[SevenNet-0 (machine-learned potential)] PtNiAl2 (space group #225) (remark: without LO-TO splitting): highest zone-center phonon = 206 cm⁻¹
[GGA-PBEsol] RhNi3Al4 (space group #123) (remark: without LO-TO splitting): highest zone-center phonon = 401 cm⁻¹
[rVV10] C3Br5AuClN (space group #11) (remark: without LO-TO splitting): highest zone-center phonon = 2141 cm⁻¹
[r2SCAN+D3(BJ)] C5H5NO3S (space group #14) (remark: without LO-TO splitting): highest zone-center phonon = 3252 cm⁻¹
[GGA-PBEsol] ScGaMgO4 (space group R3m) (remark: without LO-TO splitting): highest zone-center phonon = 662 cm⁻¹
[PET-OMat-S (machine-learned potential)] TaNi2Pd (space group #59) (remark: without LO-TO splitting): highest zone-center phonon = 244 cm⁻¹
[GGA-PBEsol] Fe4PtNi (space group Cmmm) (remark: without LO-TO splitting): highest zone-center phonon = 297 cm⁻¹
[MACE-MPA-0 (machine-learned potential)] Mn2Ir3Zn (space group #123) (remark: not the ground state; without LO-TO splitting): highest zone-center phonon = 258 cm⁻¹
[r²SCAN] Hg2Be5S7 (space group #119) (remark: without LO-TO splitting): highest zone-center phonon = 629 cm⁻¹
[GGA-PBEsol] In2O2Te (space group #139) (remark: without LO-TO splitting): highest zone-center phonon = 537 cm⁻¹
[LDA] ZrSiTe, sheet (remark: without LO-TO splitting): highest zone-center phonon = 340 cm⁻¹
[MACE-MPA-0 (machine-learned potential)] MnNi7 (space group #187) (remark: without LO-TO splitting): highest zone-center phonon = 276 cm⁻¹
[GGA-PBEsol] MgTiO3 (space group P4mm) (remark: without LO-TO splitting): highest zone-center phonon = 809 cm⁻¹; vs expt.: MgTiO3 (R-3): highest zone-centre phonon = 714 cm⁻¹ (powder, 293 K, Raman spectroscopy)
[LDA] GaBiSe2 (space group #166) (remark: without LO-TO splitting): highest zone-center phonon = 142 cm⁻¹
[PET-OMat-S (machine-learned potential)] TaWIrPt5 (space group #38) (remark: without LO-TO splitting): highest zone-center phonon = 180 cm⁻¹
[GGA-PBEsol] Re5Fe (space group #65) (remark: without LO-TO splitting): highest zone-center phonon = 220 cm⁻¹
[GGA-PBEsol] Zr2PdNi3In2 (space group P-4m2) (remark: without LO-TO splitting): highest zone-center phonon = 209 cm⁻¹
[GGA-PBEsol] Sn3SeTe2 (space group P-3m1) (remark: without LO-TO splitting): highest zone-center phonon = 142 cm⁻¹
[PET-OMat-S (machine-learned potential)] SnMgSSe, two-dimensional crystal, both in-plane lattice constants changed by +2.25% (remark: without LO-TO splitting): highest zone-center phonon = 382 cm⁻¹
[GGA-PBEsol] Pb2Hg2SSe3 (space group #160) (remark: without LO-TO splitting): highest zone-center phonon = 181 cm⁻¹
[GGA-PBEsol] TiV2Mo (space group #71) (remark: without LO-TO splitting): highest zone-center phonon = 296 cm⁻¹
[GGA-PBEsol] CaGa2Bi2 (space group #194) (remark: without LO-TO splitting): highest zone-center phonon = 240 cm⁻¹
[PET-OMat-S (machine-learned potential)] Sr2NiReO6 (space group #225) (remark: without LO-TO splitting): highest zone-center phonon = 796 cm⁻¹
[PET-MAD-S 1.6 (machine-learned potential)] PbSn4Se5 (space group #166) (remark: without LO-TO splitting): highest zone-center phonon = 174 cm⁻¹